First-principles data

As measured, CoSb2O6 (P42/mnm) has a = 4.649, c = 9.276 Å (powder, neutron diffraction). When trirutile CoSb$_2$O$_6$ is calculated with r²SCAN+D4, the unit-cell edge length a is 4.649 Å and the lattice constant c is 9.314 Å. When ScCo2 (Fd-3m) is measured, a = 6.928 Å (MgCu2 type). When cubic ScCo$_2$ [Fd-3m] is calculated with DFT-LDA, the unit-cell edge length a is 6.666 Å. We ran r²SCAN0 on monoclinic Pb$_2$O$_3$ [P2$_1$/c] and found that its unit-cell edge length a is 7.556 Å, its unit-cell parameter b is 5.610 Å, its lattice constant c is 7.832 Å and its lattice parameter β is 113.10 deg. In experiments on Mg2Pb (Fm-3m), a = 6.815 Å (anti-fluorite, 298 K). When cubic Mg$_2$Pb [Fm-3m] is calculated with r²SCAN0, the unit-cell edge length a is 6.792 Å. In the lab, KY(TeO3)2 (Pnma) shows a = 13.563, b = 5.991, c = 8.56 Å (298 K, diffraction, on the paper's own axes). When KY(TeO3)2 [Pnma] is calculated with DFT (PBEsol), the unit-cell edge length a is 13.400 Å, the unit-cell parameter b is 6.019 Å and the lattice constant c is 8.520 Å. Experimentally, Rh2FeSn (I4/mmm) has a = 4.15, c = 6.912 Å (tetragonally distorted Heusler, 293 K). When tetragonal Heusler Rh$_2$FeSn is calculated with rev-vdW-DF2, the unit-cell edge length a is 4.116 Å and the lattice constant c is 7.056 Å. Experimentally, NbO2 (I41/a) has a = 13.71, c = 5.985 Å (tetragonal, distorted rutile superstructure, X-ray diffraction). When distorted-rutile NbO$_2$ [I4$_1$/a] is calculated with revPBE, the unit-cell edge length a is 13.865 Å and the lattice constant c is 6.066 Å. As measured, RbTiO(PO4) (Pna21) has a = 12.995, b = 6.518, c = 10.582 Å (diffraction, on the paper's own axes). We ran r²SCAN+D4 on orthorhombic RbTiO(PO$_4$) [Pna2$_1$] and found that its unit-cell edge length a is 12.944 Å, its unit-cell parameter b is 6.507 Å and its lattice constant c is 10.524 Å. Measurements on Nd2Ti2O7 (P21) find a = 7.675, b = 5.466, c = 13.005 Å (monoclinic layered perovskite, ceramic, X-ray diffraction, on the paper's own axes). We ran BLYP on monoclinic Nd$_2$Ti$_2$O$_7$ [P2$_1$] and found that its unit-cell edge length a is 7.729 Å, its unit-cell parameter b is 5.601 Å, its lattice constant c is 13.569 Å and its lattice parameter β is 98.33 deg. Experiment gives Sc3CrO6 (R-3) a = 8.82, c = 10.22 Å. We ran PBE0 on Sc3CrO6 [R-3] and found that its unit-cell edge length a is 8.753 Å and its lattice constant c is 10.216 Å. Measurements on InNbO4 (P2/c) find a = 4.843, b = 5.771, c = 5.149 Å (powder X-ray diffraction at ambient conditions, on the paper's own axes). When InNbO4 [P2/c] is calculated with PBE0, the unit-cell edge length a is 4.844 Å, the unit-cell parameter b is 5.789 Å, the lattice constant c is 5.139 Å and the lattice parameter β is 91.10 deg. In the lab, AuSn4 (Ccce) shows a = 6.547, b = 11.757, c = 6.496 Å (X-ray diffraction, on the paper's own axes). When η-AuSn$_4$ [Ccce] is calculated with hybrid DFT (HSE06), the unit-cell edge length a is 6.487 Å, the unit-cell parameter b is 11.961 Å and the lattice constant c is 6.521 Å.